Pt3GeSe4, two-dimensional crystal | PBE | lattice parameter along the a axis 6.714 Å | average nearest-neighbor distance 2.502 Å | geometric thickness (center to center of the outermost atoms) 2.143 Å
Pd3Ag3Sn2 (#25) | PBE | DOS within ~0.2 eV of EF 0.406 states/eV per atom
ordered PtGe0.5Si0.5 (#4) | PET-OMat-S (machine-learned potential) | isotropic shear modulus μ (Hill approximation) 43.06 GPa | aggregate Young's modulus Y (VRH) 114.5 GPa | VRH Poisson's ratio 0.330 | longitudinal sound speed in the polycrystalline material 3.727 km/s | polycrystalline transverse sound velocity 1.879 km/s | Debye temperature from elastic constants 245.4 K
ZnSiN2 (#156), ε_biax = +3% in the (11-20) plane | SCAN | theoretical lowest direct band-gap energy E_dir 0.594 eV
SnSSe, sheet, -2.4% uniaxial strain along a shortest lattice vector | GLLB-SC | theoretical lowest direct band-gap energy E_dir 2.193 eV
HfBr2, two-dimensional crystal | LDA | harmonic average of the effective mass of holes over crystal directions 0.827 m₀
Na2LiSb3S6 (#10) | PET-MAD-S 1.6 (machine-learned potential) (remark: without LO-TO splitting) | highest optical phonon frequency at Γ 341 cm⁻¹
Mg2LaNbO6 (C2/m) | HSE06@PBE | theoretical band gap 4.7 eV
rutile (TiO2), ε_biax = -0.5% in the (001) plane | MACE-MPA-0 (machine-learned potential) | lowest optical phonon frequency at Γ (imaginary shown as negative) -106.0 cm⁻¹
C15 NbCo2 (Fd-3m) | PBE | average volume per atom 13 Å3/atom; vs experiment: volume 12.95 Å³/atom (diffraction)
CoNiCuAl3 (Cmcm), at 3 GPa | PET-OMAD-S (machine-learned potential) | average volume per atom 12 Å3/atom
BaSr2Ru3O9 (#65), ε_biax = -4.5% in the (100) plane | MS2 (remark: doubtful: the cell isn't fully relaxed) | magnetic moment per atom 0.3 μ_B/atom